formula & space group & theory & result & experiment \\
\hline
SnP2Se6 & R3 & AFQMC on the volume (with the RPA's size correction) & volume by AFQMC 25.99 Å³ per atom; correction by AFQMC to the volume 1.0 % & - \\
AgBF4 & Pnma & AFQMC on the volume (with the RPA's size correction and r2SCAN+rVV10's curve) & volume by AFQMC 12.01 Å³ per atom & volume = 12.09 Å³/atom (diffraction) \\